First-principles data

Calculations on Ni3In [I4/mmm] with PET-OMat-S (machine-learned potential) yield a formation energy from the elements of -0.05 eV per atom. In the lab, Ni3In (P63/mmc) shows a formation enthalpy of -47.1 kJ/mol (at 298 K).